formula & space group & case & method & remark & result & expt. \\
\hline
AgAu$_2$Co & Pmm2 & - & DFT-PBE & - & volume per atom 16.4 Å^3/atom & - \\
Mo$_5$Ta & Cmmm & ε$_{biax}$ = +1% in the (001) plane & EAM (force field) & - & volume per atom 16.1 Å^3/atom & - \\
Be$_3$CoMnZn$_3$ & P$\bar{4}$m2 & +3% shear, axes [110] and [001] & DFT (LDA) & - & magnetic moment per atom 0.20 μB/atom & - \\
Co3Pt3PdZn & P4mm & - & DFT-PBE & - & N(E) within ~0.2 eV of E$_F$ 0.970 states/eV per atom; spin polarisation of the electronic states near the Fermi level -63.26 %; maximum site-projected spin moment 1.932 μ_B & - \\
ordered Ba$_{0.5}$Ca$_{0.5}$SnO$_3$ & Amm2 & - & DFT-PBEsol & without LO-TO splitting & highest optical phonon frequency at Γ 763 1/cm & - \\
BiFe$_2$O$_6$Sc & R3 & in the ferromagnetic phase & DFT (LDA) & - & E$_{form}$ -2.07 eV per atom & - \\
NiMn & P4/mmm & - & DFT-PBE & - & maximum site-projected spin moment 2.659 μ_B & - \\
NaInS2 & R-3m & +2% biaxial strain in the (0001) plane & DFT-PBEsol & - & strain-induced change in total energy 6.257 meV/atom; average in-plane stress (tensile positive) 2.349 GPa & - \\
4H-zinc sulfide & - & - & vdW-DF-C09 & - & lowest ω$_{opt}$(Γ) (< 0 if imaginary) 68.86 1/cm & - \\
zinc-blende Sn$_{0.5}$Ge$_{0.5}$ & - & - & DFT-PBEsol & - & E$_{form}$ 0.03 eV per atom & - \\
cubic SrTiO3 & Pm-3m & +2% biaxial strain in the (111) plane, other dimensions held & GW (G0W0@LDA) & - & calculated E$_g$ 3.06 eV & unstrained SrTiO3 (Pm-3m): band gap = 3.2 eV (bulk) \\
Cu$_3$Ni$_3$Sn$_2$ & Pmm2 & ε$_{biax}$ = +2.4% in the (001) plane & PET-OMat-S (machine-learned potential) & - & strain-induced change in total energy 7.355 meV/atom; average in-plane stress (tensile positive) 3.577 GPa & - \\
rock-salt sodium fluoride & Fm$\bar{3}$m & ε$_{biax}$ = -1% in the (111) plane & PET-OMat-S+D3(BJ) (machine-learned potential) & - & strain-induced change in total energy 0.773 meV/atom; average in-plane stress (tensile positive) -0.990 GPa & - \\
CoRhRuTa & Pmmm & uniaxially strained by -3% along [010] & DFT-PBE & - & N(E) within ~0.2 eV of E$_F$ 0.860 states/eV per atom; mean Fermi speed 3.978 10⁵ m/s & - \\
gamma-titanium monohydride & P4$_2$/mmc & ε$_{biax}$ = -1.5% in the (001) plane & DFT-PBE & - & lowest ω$_{opt}$(Γ) (< 0 if imaginary) 193.5 1/cm & - \\
HfSe$_2$ (hafnium diselenide) & - & sheet & WC & - & calculated smallest valence-to-conduction band gap at the same k-point 1.430 eV & - \\
Bi2SbS3 & P-3m1 & at 1 GPa & DFT (LDA) & doubtful & Fermi-level density of states 0.511 states/eV per atom & - \\
Li2WO4 & Fd-3m & - & DFT-PBEsol & - & E$_{form}$ -2.27 eV per atom & Li2WO4 (trigonal, R-3): formation enthalpy = -1604 kJ/mol \\
AlGe$_2$SbTe$_5$ & P3m1 & - & DFT (LDA) & - & E$_{form}$ -0.17 eV per atom & - \\
Pt2HgTe3 & P-3m1 & -3% biaxial strain in the (0001) plane & DFT-PBEsol & - & N(E) within ~0.4 eV of E$_F$ 0.247 states/eV per atom; strain-induced change in total energy 14.97 meV/atom; average in-plane stress (tensile positive) -3.404 GPa & - \\
L12 Fe3Ga & Pm-3m & -0.8% uniaxial strain along [001] & PET-OMat-S (machine-learned potential) & - & volume per atom 12.2 Å^3/atom & unstrained Fe3Ga (Pm-3m): volume = 12.45 Å³/atom (diffraction) \\
ordered PbHf$_{0.5}$Ti$_{0.5}$O$_3$ & P4/mmm & - & DFT-PBE & - & ρ$_{calc}$ 9.072 g/cm3; mean nearest-neighbour distance 2.172 Å; unit-cell edge length a 5.736 Å; unit-cell parameter c 4.098 Å & - \\
Ga$_2$InSb$_3$ & I$\bar{4}$m2 & ε$_{biax}$ = +2.4% in the (100) plane & DFT (r2SCAN) & - & unit-cell parameter c 19.25 Å; ρ$_{calc}$ 5.354 g/cm3; mean nearest-neighbour distance 2.720 Å; minimum first-shell coordination distance d$_{min}$ of Ga 2.690 Å; longest Ga–X distance (X = first-shell neighbor) 2.729 Å; (100) out-of-plane strain -1.202 % & - \\
ordered Ta$_{0.5}$Nb$_{0.5}$P & Imm2 & ε$_{biax}$ = +3% in the (100) plane & DFT-PBE & - & strain-induced change in total energy 27.17 meV/atom; average in-plane stress (tensile positive) 8.898 GPa & - \\
ordered ZnS$_{0.8}$Se$_{0.2}$ & R3m & - & PET-OMAD-S (machine-learned potential) & - & E$_{form}$ -0.79 eV per atom & - \\
FeSb (iron monoantimonide) & Cmcm & ε$_{biax}$ = -0.5% in the (001) plane & DFT-PBEsol & - & N(E) within ~0.4 eV of E$_F$ 0.835 states/eV per atom; maximum site-projected spin moment 1.411 μ_B; strain-induced change in total energy 0.607 meV/atom; average in-plane stress (tensile positive) -1.126 GPa & - \\
Hf$_2$N$_4$NbTi & R3m & ε$_{biax}$ = +1% in the (0001) plane & PET-OMAD-S (machine-learned potential) & - & strain-induced change in total energy 2.226 meV/atom; average in-plane stress (tensile positive) 3.286 GPa & - \\
AuBiOSe & R3m & - & MACE-MPA-0 (machine-learned potential) & - & E$_{form}$ -0.34 eV per atom & - \\
G-phase Ge$_7$Ni$_{16}$Ti$_6$ & - & under biaxial strain of +3.6% in the (110) plane, other dimensions fixed & DFT-PBEsol & - & N(E) within ~0.4 eV of E$_F$ 0.773 states/eV per atom; strain-induced change in total energy 40.58 meV/atom; average in-plane stress (tensile positive) 13.30 GPa & - \\
vacancy-ordered double perovskite cesium hexachloroplumbate(IV) & - & - & DFT-PBE & - & lowest ω$_{opt}$(Γ) (< 0 if imaginary) 33.97 1/cm; mean high-frequency relative permittivity 2.960; static refractive index n(0) averaged over directions 1.720; birefringence n$_∥$ − n$_⊥$ relative to the optic axis 0.000 & - \\
SnTe$_3$Zr & R3m & - & DFT (r2SCAN) & - & volume per atom 38.2 Å^3/atom & - \\
Co$_2$In$_3$Ni & P$\bar{3}$m1 & - & PET-OMat-S (machine-learned potential) & - & E$_{form}$ 0.07 eV per atom & - \\